Crystal; Symmetry; Functional; Result; experimental value
B2 PdSc; -; r²SCAN+rVV10; volume 17.7 Å³/atom; volume 17.69 Å³/atom (diffraction)
Y₃Ge₂; #127; r²SCAN; phonon-limited resistivity along the most conductive direction at room temperature 104.35 uOhm cm; -